Calculated properties

With HSE06, we obtain for SnGeS4 in I-4, #82 (remark: doubtful: it includes the strain energy of another functional's geometry) an energy relative to the composition-weighted average of GeS2 and SnS2 in their I-42d forms of -4.647 meV per atom.
Calculations on zircon-type ScVO4 in I41/amd with HSE03 yield a calculated minimum direct energy gap of 3.893 eV. Experiment gives it an optical gap of 3.49 eV (77 K, lowest band of the luminescence excitation spectrum).
With LDA, we obtain for the barium tantalum oxide Ba3Ta2O8 in R-3m, #166 (remark: doubtful: it includes the strain energy of another functional's geometry) an E_form of -3.24 eV atom⁻¹.
With HSE06, we obtain for ScCdGaAl intermetallic in Pmmm, #47 a speed of sound (shear waves, polycrystal) of 3.128 km/s and a Debye temperature (elastic) of 388.9 K.
Calculations on the yttrium hafnium oxide Y2HfO3 in I4/mmm, #139 with HSE06 yield an E_form of -2.51 eV atom⁻¹.
Calculations on the barium titanium tantalum oxide Ba2TiTaO6 in Fm-3m, #225 with r2SCAN yield an E_form of -3.37 eV atom⁻¹.
With PET-OMat-S (machine-learned potential), we obtain for the potassium aluminum hydride KAlH2 in Cmcm, #63 a Voigt–Reuss–Hill shear modulus of 11.26 GPa, a modulus of elasticity (Hill average) of 27.92 GPa, a Poisson's ratio from the Hill-averaged bulk and shear moduli of 0.239, a polycrystalline longitudinal elastic wave velocity vl of 4.796 km/s, a speed of sound (shear waves, polycrystal) of 2.807 km/s and a Debye temperature (elastic) of 342.6 K.
With r²SCAN+rVV10, we obtain for HfPdAgAl intermetallic in F-43m, #216 a calculated E_gap of 0.00 eV.
Calculations on the magnesium lanthanum silver fluoride Mg2LaAgF8 in I4/mmm, #139 with PET-MAD-S 1.6 (machine-learned potential) yield a minimum optical phonon frequency ω_min at the Γ point (imaginary modes negative) of -182.7 1/cm.
With r²SCAN+rVV10, we obtain for the scandium manganese silicide ScMn2Si2 in I4/mmm, #139 a magnetic moment of 0.88 Bohr magnetons per atom.
Calculations on the indium tin selenide InSnSe3 in P-31m, #162 with HSE06+D3(BJ) (remark: doubtful: it includes the strain energy of another functional's geometry) yield an E_form of -0.45 eV atom⁻¹.
Calculations on IrAu3 intermetallic in Pm-3m, #221 (in the unit cell of IrPd3) with HSE06 (remark: doubtful) yield a density of electronic states g(E) within roughly 0.2 eV on either side of the Fermi level of 0.541 states/eV per atom.
Calculations on CsClF6 in R-3, #148 with PBEsol+D3(BJ) (remark: doubtful: it includes the strain energy of another functional's geometry) yield an E_form of -1.37 eV atom⁻¹.
With B1WC, we obtain for ilmenite-type MgSnO3 in R-3, #148 a calculated E_gap of 4.23 eV. In the lab, MgSnO3 (phase not stated) shows an optical gap of 3.38 eV (film, direct allowed, spray-deposited from 1:1 Mg:Sn solution, annealed at 500 C, Tauc plot).
With PET-MAD-S 1.6 (machine-learned potential), we obtain for AgBSe2 in Cc, #9 an average volume per atom of 23.5 A^3/atom.
With HSE06, we obtain for the cadmium oxide CdO in I4/m, #87 a calculated E_gap of 1.59 eV. When CdO (Fm-3m) is measured, the optical gap is 2.5 eV (direct).
With r2SCAN, we obtain for the zirconium oxide Zr2O in Pnnm, #58 a cell parameter a of 5.164 Å, a b lattice parameter of 5.737 Å, a unit-cell parameter c of 3.217 Å, a crystallographic density Dx of 6.915 g/cm³, a mean nearest-neighbor separation of 2.287 Å and an average distance d_avg from Zr to the 3 nearest atoms of 2.293 Å.
Calculations on MgYAlSn2 intermetallic in P3m1, #156 with vdW-DF3-opt1 yield an E_form of -0.38 eV atom⁻¹.
Calculations on RuGa2 intermetallic in Fddd, #70 with HSE06 yield a cell parameter a of 4.725 Å, a b lattice parameter of 8.167 Å, a unit-cell parameter c of 8.674 Å, a crystallographic density Dx of 9.546 g/cm³, a mean nearest-neighbor separation of 2.554 Å and a shortest Ru–X distance (X in the first shell) of 2.554 Å. Experimentally, it has a = 8.19, c = 8.712 Å (orthorhombic TiSi2 type, ceramic, powder XRD, on the paper's own axes).
Calculations on HfNb3Sn2 intermetallic in Amm2, #38 with optB88-vdW yield a density of electronic states g(E) within roughly 0.2 eV on either side of the Fermi level of 0.706 states/eV per atom.
Calculations on the cesium potassium thallium iodide CsK2Tl3I6 in Cm, #8 with AM05 yield a CBM effective mass of 0.39 m0.
Calculations on MgTiO3 in Cmc21 with PBEsol yield an ε∞ (isotropic average) of 5.353 and an isotropically averaged refractive index n(λ → ∞) of 2.314. Experimentally, MgTiO3 (geikielite (hexagonal), R-3) has a refractive index of 2.19 (mean index).
With r2SCAN, we obtain for Sc2AsO2 in I4/mmm an E_form of -2.82 eV atom⁻¹.
Calculations on Na4H2O2BrCl in Pm, #6 (-3% axial strain along [010] at fixed cross-section) with LDA yield a strain energy Es of 3.583 meV per atom and a uniaxial tensile stress (negative in compression) of -2.720 GPa.
Calculations on La2RhAu intermetallic in Amm2, #38 with PET-MAD-S 1.6 (machine-learned potential) yield a minimum optical phonon frequency ω_min at the Γ point (imaginary modes negative) of 47.91 1/cm.
With r2SCAN, we obtain for the scandium indium aluminum nitride ScInAlN3 in P3m1, #156 (8 GPa) (remark: without LO-TO splitting) a highest-frequency Γ mode without LO–TO splitting of 711 1/cm.
With r2SCAN, we obtain for the yttrium scandium indium nitride Y2Sc2InN5 in R3m, #160 a cell parameter a of 3.332 Å, a unit-cell parameter c of 40.32 Å, a crystallographic density Dx of 5.818 g/cm³ and a mean nearest-neighbor separation of 2.328 Å.
Calculations on the calcium silver oxide CaAgO2 in P4/mmm, #123 with HSE06 yield a calculated E_gap of 0.00 eV.
Calculations on PtCd intermetallic in P4/nmm, #129 with optB88-vdW yield a density of electronic states g(E) within roughly 0.2 eV on either side of the Fermi level of 0.489 states/eV per atom.
Calculations on C2BiSbO6 in R3m with r²SCAN+rVV10 yield an E_form of -1.30 eV atom⁻¹.
Calculations on the tantalum molybdenum nitride TaMoN2 in Pmn2_1, #31 with PET-MAD-S 1.6 (machine-learned potential) yield an average volume per atom of 12.4 A^3/atom.
Calculations on NaLiCdO2 in C2/m (+1.5% biaxial strain in the (001) plane) with HSE06 yield a d_max from Cd to its first coordination shell of 2.159 Å and a perpendicular strain ε⊥ along the (001) normal of -1.022 %.